Computed values

formula & symmetry & method & bulk modulus [GPa] & experiment \\
\hline
Ti2AlN & P63/mmc, No. 194 & r²SCAN & 167 & bulk modulus = 176.3 GPa (ultrasonic pulse echo) \\
Nb2N & P-31m, No. 162 & r²SCAN & 270 & - \\